Simulation summary

* silver iodide (F4̄3m), using the r2SCAN-rVV10 relaxed structure: r2SCAN electronic part of the relative permittivity (εel) 4.71 [experimental value: electronic permittivity 4.9 (zincblende)]
* bismuth oxyselenide (I4/mmm): r²SCAN+D3 electronic part of the relative permittivity (εel) 10.9 [experimental value: electronic permittivity 13.3 (single crystal, in the basal plane, infrared reflectivity fit)]
* scheelite SrWO4 (I41/a), on the r2SCAN+rVV10 structure: r2SCAN electronic part of the relative permittivity (εel) 3.39
* scheelite-type calcium molybdate (I4₁/a): PBE electronic part of the relative permittivity (εel) 3.87
* NaCl-type barium sulfide: PBE electronic part of the relative permittivity (εel) 4.74 [experimental value: electronic permittivity 4.64 (rock-salt)]
* BaSm2ZnO5 (Pnma): r2SCAN electronic part of the relative permittivity (εel) 4.31
* orthorhombic germanium monosulfide: RPBE (remark: it relaxed far from the starting structure) electronic part of the relative permittivity (εel) 5.04 [experimental value: electronic permittivity 14.8 (along c)]
* CaGa2O4 (Pna21): r²SCANh electronic part of the relative permittivity (εel) 3.16
* Ca2AlNbO6 (P21/c): B3LYP electronic part of the relative permittivity (εel) 4.00
* alpha-bismuth triborate (C2), using the r2SCAN-rVV10 relaxed structure: r2SCAN electronic part of the relative permittivity (εel) 3.45 [experimental value: electronic permittivity 2.9 (monoclinic, single crystal, along b, 300 K, polarized IR reflectivity)]
* boron carbide (Cm): HSEsol electronic part of the relative permittivity (εel) 6.54
* BN (F-43m): BLYP electronic part of the relative permittivity (εel) 4.53 [experimental value: electronic permittivity 4.5 (zincblende)]